Simulation summary

Formula; Symmetry; Case; Functional; Remark; Result; experimental value
In4TlI5; C2/m; Pb_{In} (site 2 of 2), site fraction 1/12; LDA; -; "calculated maximum gap around the Fermi energy 0.891 eV; calculated E_LUMO − E_HOMO 0.000 eV"; -
ordered Ge0.75Si0.25; Pmm2; P_{Ge} (next to 4 Ge), site fraction 1/24; HSE06; -; "calculated maximum gap around the Fermi energy 0.558 eV; calculated E_LUMO − E_HOMO 0.000 eV"; -
Mg2LaZnP3; P63/mmc; As substituting for P (3-fold site), 1 in 18; r2SCAN; -; "calculated maximum gap around the Fermi energy 0.809 eV; calculated E_LUMO − E_HOMO 0.809 eV"; -
LaBaNO; Pmc21; P_{N}, with 12.5% phosphorus; HISS+SOC; -; "calculated maximum gap around the Fermi energy 2.460 eV; calculated E_LUMO − E_HOMO 2.460 eV"; -
In6P2As3Sb; C2; -; r2SCAN; -; "calculated maximum gap around the Fermi energy 0.242 eV; calculated E_LUMO − E_HOMO 0.242 eV"; -
α-trizinc divanadate; -; Fe_{V}, site fraction 1/4; optB86b-vdW; doubtful; calculated maximum gap around the Fermi energy 0.541 eV; undoped Zn3V2O8 (Cmce): band gap 2.96 eV (powder, UV-vis absorption edge with integrating sphere)
SrAg6F8; R-3; Cl substituting for F (7-fold site), 1 in 24; GW (G₀W₀@HSE06); -; "calculated maximum gap around the Fermi energy 3.348 eV; calculated E_LUMO − E_HOMO 3.348 eV"; -
Zr2HfSSe5; P3m1; -; HSE06+D3(BJ); -; "calculated maximum gap around the Fermi energy 1.058 eV; calculated E_LUMO − E_HOMO 1.058 eV"; -
ordered Mg0.5Cd0.5Se; Cm; Te_{Se} (site 5 of 6), site fraction 1/18; LDA; -; "calculated maximum gap around the Fermi energy 1.166 eV; calculated E_LUMO − E_HOMO 1.166 eV"; -
In2Sb4Se4Te5; -; two-dimensional crystal; HSE06; -; "calculated maximum gap around the Fermi energy 0.748 eV; calculated E_LUMO − E_HOMO 0.748 eV"; -
PtHfSr2O6; C2/m; Bi_{Hf}, site fraction 1/4; HISS; doubtful: the run may have ended in a false, metastable or unconverged electronic or spin state; "calculated maximum gap around the Fermi energy 1.778 eV; calculated E_LUMO − E_HOMO 0.000 eV; net magnetic moment of the simulation cell (spin only) 0.500 μ_B; largest on-site spin moment 0.083 μ_B"; -
ordered MoSe0.5Te1.5; P2/m; -; HSE06; -; "calculated maximum gap around the Fermi energy 1.063 eV; calculated E_LUMO − E_HOMO 1.063 eV"; -
Bi3AsS6; Cmc21; -; r2SCAN; doubtful: a reported test of magnetic order or of stability may not show what is said of it; "calculated maximum gap around the Fermi energy 1.669 eV; calculated E_LUMO − E_HOMO 1.669 eV"; -
CsBF4; Pnma; Rb substituting for Cs, 1 in 4; PBEsol; -; "calculated maximum gap around the Fermi energy 7.794 eV; calculated E_LUMO − E_HOMO 7.794 eV"; -
Y2I3; C2/m; Ti substituting for Y (9-fold site), 1 in 12; optB86b-vdW; -; "calculated maximum gap around the Fermi energy 0.495 eV; calculated E_LUMO − E_HOMO 0.495 eV"; -
ordered In0.125Ga0.875P; I-4m2; -; HSE06; -; "calculated maximum gap around the Fermi energy 2.208 eV; calculated E_LUMO − E_HOMO 2.208 eV"; -
Ga2TeS; -; neutral Ga-on-S antisite in a sheet, 48-atom cell; HSE06; -; "calculated maximum gap around the Fermi energy 1.531 eV; calculated E_LUMO − E_HOMO 0.000 eV"; -
Ca2PdH4; I4/mmm; neutral Pd vacancy, 35-atom cell; HSE06; -; "calculated maximum gap around the Fermi energy 1.427 eV; calculated E_LUMO − E_HOMO 1.427 eV"; -
TiAg2K2Se4; C222; neutral Ti_{Ag} (site 2 of 2), cell size N_atoms = 36; LDA; -; "calculated maximum gap around the Fermi energy 0.852 eV; calculated E_LUMO − E_HOMO 0.241 eV"; -
Bi2Ca2O7; Imma; Sb_{Bi} (site 1 of 2), site fraction 1/8; HISS; -; "calculated maximum gap around the Fermi energy 2.600 eV; calculated E_LUMO − E_HOMO 2.600 eV"; -
ordered Ge0.1875Si0.8125; Pmm2; -; HSE06; -; "calculated maximum gap around the Fermi energy 1.007 eV; calculated E_LUMO − E_HOMO 1.007 eV"; -
Ba3NiO4; R-3c; Si substituting for O (next to 1 Ni), 12.5% Si; HSE06; -; "calculated maximum gap around the Fermi energy 0.986 eV; calculated E_LUMO − E_HOMO 0.986 eV; net magnetic moment of the simulation cell (spin only) 4 μ_B; largest on-site spin moment 1.530 μ_B"; -
PdLi2I6; -; Na_{Li} in a sheet, site fraction 1/8; HISS; -; "calculated maximum gap around the Fermi energy 1.681 eV; calculated E_LUMO − E_HOMO 1.681 eV"; -
SnGeSi4N8; I-4; neutral Ge_{i}, cell size N_atoms = 28; evGW@r2SCAN; -; "calculated maximum gap around the Fermi energy 1.529 eV; calculated E_LUMO − E_HOMO 1.529 eV"; -
diarsenic triselenide (As2Se3); -; two-dimensional crystal; HISS; -; "calculated maximum gap around the Fermi energy 1.381 eV; calculated E_LUMO − E_HOMO 1.381 eV"; -
BeTe; F-43m; Ir substituting for Be, 1 in 27; DD-r2SCANH; doubtful; calculated maximum gap around the Fermi energy 1.213 eV; undoped BeTe (F-43m): band gap 2.8 eV (indirect)
Ca2ZnO3; Cmc21; S substituting for O (4-fold site), 1 in 24; GW (G₀W₀@r2SCAN); -; "calculated maximum gap around the Fermi energy 3.809 eV; calculated E_LUMO − E_HOMO 3.809 eV"; -
Si6CGe5; C2; Al substituting for Si (site 2 of 3), 1 in 24; HSE06; -; "calculated maximum gap around the Fermi energy 0.550 eV; calculated E_LUMO − E_HOMO 0.000 eV"; -
PdRbCsS2; Imm2; -; HSE06; -; "calculated maximum gap around the Fermi energy 2.202 eV; calculated E_LUMO − E_HOMO 2.202 eV"; -
strontium monoaluminate (SrAl2O4); Ama2; -; r2SCAN+SOC; -; "calculated maximum gap around the Fermi energy 4.518 eV; calculated E_LUMO − E_HOMO 4.518 eV"; SrAl2O4 (P21): optical gap 6.5 eV (onset of fundamental absorption in VUV spectra)
RuAl2; I4/mmm; -; HSE06; -; "calculated maximum gap around the Fermi energy 0.479 eV; calculated E_LUMO − E_HOMO 0.479 eV"; RuAl2 (Fddd): band gap 0.3 eV (polycrystal, 95% dense, Arrhenius fit of resistivity above 500 K)
Al3Ga2InP6; P3m1; -; DSH; -; "calculated maximum gap around the Fermi energy 2.118 eV; calculated E_LUMO − E_HOMO 2.118 eV"; -